Computed values

formula	symmetry	system	functional	result	expt.
Ti3SSe5	-	atomically thin sheet	HSEsol	calculated band gap 1.48 eV	-
NiPtSi2	Pmn21, #31	-	PBEsol	density of states within about 0.4 eV of the Fermi level 0.282 states/eV per atom	-
gamma-GaSe	-	-	PBE+D3(BJ)	calculated band gap 0.76 eV	band gap 2.1 eV (Photoluminescence)
chalcopyrite InAgTe2 (110) surface	-	4.5 Å film	WC	calculated band gap 1.66 eV	bulk InAgTe2 (I-42d): band gap 1.04 eV